Simulation summary

formula  space group  method  result  experimental value
zinc-blende BP  F-43m  PET-MAD-S 1.6 (machine-learned potential)  lattice thermal conductivity (κ_xx + κ_yy + κ_zz)/3 at 300 K 452.7 W/m-K; average lattice thermal conductivity of the isotopically pure crystal at 300 K 498.9 W/m-K  thermal conductivity 350 W/(m K) (300 K)
Rb₃VO₈  I-42m  DFT (LDA)  formation energy -1.60 eV atom⁻¹  -